Crystal, Space group, Case, observed, Theory, Remark, Result
Hf₂NSe, #160, -, -, MACE-MPA-0 (machine-learned potential), -, volume 15.4 Å³/atom
wurtzite cadmium(II) sulfide, #186, uniaxial strain ε = -2% along [11-20], unstrained CdS (P63mc): volume = 25.12 Å³/atom (diffraction), PET-OMAD-S (machine-learned potential), -, volume 24.6 Å³/atom
BaAu₂P₄, #70, -, "volume = 22.54 Å³/atom (293 K, diffraction)", PET-MAD-S 1.6 (machine-learned potential), -, volume 23.4 Å³/atom
Sc₃Ti₃Ru₂Al₄, #139, -, -, PBEsol, without LO-TO splitting, highest zone-center phonon 358 cm-1
MgNb2Rh3, P4/mmm, -, -, PBEsol, -, formation energy -0.44 eV/atom
RbTlS, #156, -, -, HSE06, -, theoretical band gap 2.17 eV
PdNb₂Se₆, #12, same cell size and shape as PdNb₂S₆, -, rVV10, -, lowest optical phonon at the zone centre (negative if imaginary) 69.50 cm⁻¹
Ba₂Lu₂Ag₂SeS₅, #8, -, -, MACE-MPA-0 (machine-learned potential), -, shear modulus (Hill average) 25.96 GPa; Young's modulus (Hill average) 67.09 GPa; Poisson's ratio (Hill average) 0.292; longitudinal speed of sound in a polycrystal 3.834 km/s; transverse speed of sound in a polycrystal 2.078 km/s; elastic Debye temperature 236.6 K
ScSnTe, P4/nmm, -, -, PET-OMat-S (machine-learned potential), -, bulk modulus 56 GPa
KNaLiP, #160, -, -, PBEsol, -, elastic constant C44 6.82 GPa; Poisson's ratio (Hill average) 0.229; longitudinal speed of sound in a polycrystal 4.592 km/s; transverse speed of sound in a polycrystal 2.722 km/s; elastic Debye temperature 303.7 K
NaLaOsH₆, #216, -, -, HLE16, doubtful, theoretical band gap 1.09 eV
Ca₄Cu₃AuGa₂, #8, (001) plane strained biaxially by +2%, -, PET-MAD-S 1.6 (machine-learned potential), -, volume 21.8 Å³/atom
Ni₂Ga₂Pb, #164, -, -, SCAN+rVV10, -, volume 15.7 Å³/atom
SnPtMo2S8, P-6m2, -, -, BEEF-vdW, doubtful: it relaxed to a cell whose proportions differ from the given one's by over 8%, density of states within about 0.4 eV of the Fermi level 0.265 states/eV per atom
CaNa2S2, P-3m1, -, -, PET-OMat-S+D3(BJ) (machine-learned potential), without LO-TO splitting, highest zone-center phonon 259 cm-1
Rb₂NaInBr₄, #10, -, -, r2SCAN, -, mean distance from the Na site to its 6 nearest neighbours 3.138 Å
Ni₂SnO₄, #227, -, -, LDA, not the ground state, magnetic moment 0.57 μB/atom
cristobalite-type aluminum orthophosphate, #82, (001) plane strained biaxially by -3%, unstrained AlPO4 (phase not stated): optical gap = 8.1 eV, B1WC, -, theoretical band gap 7.64 eV
Mn₂FeGa, #123, -, -, HSE06, doubtful: it relaxed to a cell whose proportions differ from the given one's by over 8%, formation energy -0.09 eV/atom
K₂Ca₂IBr₅, #1, -, -, r2SCAN, -, volume 37.7 Å³/atom
SnBiO₂I, #107, -, -, r2SCAN+rVV10, without LO-TO splitting, highest zone-center phonon 417 cm-1
Ca2MgNAs, P4/mmm, on the lattice of Ca2MgNSb, -, r2SCAN, -, mean distance to the nearest neighbour 2.496 Å; mean distance from the As site to its 12 nearest neighbours 3.334 Å
RbGeO6I, P312, -, -, PBEsol, -, volume 15.7 Å³/atom
InGa₂P₃, #186, -, -, HSE06, -, theoretical band gap 1.73 eV